| formula | space group | case | method | remark | conduction band minimum below the vacuum level [eV] | measured |
|---|---|---|---|---|---|---|
| Al$_6$TeSe$_3$S$_2$ | - | 2D slab | PBE | doubtful | 3.8 | - |
| GeO$_2$ | - | (101)-oriented film, about 7 Å thick | LDA | - | 5.4 | - |
| Bi$_2$BaO$_4$ | - | 2D slab | HSEsol | - | 1.7 | - |
| GaScO$_3$(001) slab | C2/m | 11.7 Å film | PBE | - | 4.1 | - |
| GaIn$_5$Se$_6$ | - | 2D slab | PBE0@PBE | doubtful | 3.8 | - |
| AlOF | Pmmn | 2D slab, 3 layers | PBE+D3(BJ) | - | 2.4 | - |
| PbO | Pmn21 | sheet, 4 layers | rev-vdW-DF2 | - | 2.9 | - |
| ReCu$_2$Br$_6$ | R-3 | 2D slab, 2 layers | rev-vdW-DF2 | - | 5.4 | - |
| LuInO3 | C2/m | (100) surface, 17.5 Å film | PBE+D4 | - | 4.3 | - |
| cubic KBH$_4$(110) slab | F-43m | 11.9 Å film | LDA | - | 1.3 | - |
| AlBN$_2$(11-20) slab | P3m1 | 7.1 Å film | PBE | - | 2.5 | - |
| SnPb$_2$S$_2$Se(11-20) slab | P3m1 | 8.5 Å film | HSEsol | - | 3.3 | - |
| C | Fd-3m | (110) surface, 13.8 Å film, hydrogen-capped | HSE06@PBE | - | 0.8 | - |
| As$_2$Te$_3$ | C2/m | 2D slab, 3 layers | PBE+D3 | - | 4.2 | - |
| antifluorite Li$_2$S(110) slab | Fm-3m | 6.0 Å film | BLYP | - | 1.9 | - |
| CrMn2O6 | Cmce | sheet, 1 layer | PBE+D3(BJ) | - | 7.2 | - |
| MgCO3 | Pnma | (110) surface, 4.7 Å film | revTPSS | - | 2.4 | - |
| Ga$_5$P$_2$As$_2$Sb(11-20) slab | R3m | 6.1 Å film | PBE+D3 | - | 4.7 | - |
| Pb$_3$CdO$_4$ | P4mm | 2D slab, 1 layer | PBE+D3(BJ) | doubtful | 2.6 | - |
| zinc-blende InP(110) slab | F-43m | 6.3 Å film | HSE06@PBE | - | 4.3 | electron affinity 4.38 eV (single crystal, (110) face, photoelectric threshold minus gap) |
| Sn$_4$GeS$_3$Te$_2$(010) slab | R3m | 4.2 Å film | r2SCAN | - | 3.6 | - |
| GeSiO4 | P21 | (001) surface, 7.0 Å film | PBEsol | - | 5.1 | - |
| tetragonal TiSrO$_3$(100) slab | I4/mcm | 8.2 Å film | PBEsol | - | 3.7 | TiSrO3 (Pm-3m): electron affinity 3.9 eV |
| Sb$_2$Se$_2$Te | R3m | 2D slab, 1 layer | PBE+D3(BJ) | doubtful | 4.2 | - |
| WZnO$_4$(001) slab | P2/c | 5.0 Å film | PBE | - | 3.9 | - |
| CaAsTe$_3$ | R-3 | 2D slab, 3 layers | PBE+D3(BJ) | - | 4.8 | - |
| InS | P6$_3$/mmc | 2D slab, 1 layer | PBE0@PBE | - | 3.9 | - |
| SnF$_4$ | I4/mmm | 2D slab, 3 layers | HSE06@PBE | - | 6.8 | - |
| gamma-InSe | R3m | 2D slab, 1 layer | rev-vdW-DF2 | - | 4.6 | InSe (layered, R3m): electron affinity 4.45 eV (few layers) |
| NaGeN | P63mc | (11-20) surface, 9.3 Å film | rVV10 | - | 2.4 | - |
| Ga2Al2SbAs3 | R3m | (11-20) surface, 8.3 Å film | LDA | - | 4.1 | - |
| BiSb$_3$Se$_3$Te$_3$ | Pm | 2D slab, 2 layers | PBE+D3(BJ) | doubtful | 4.3 | - |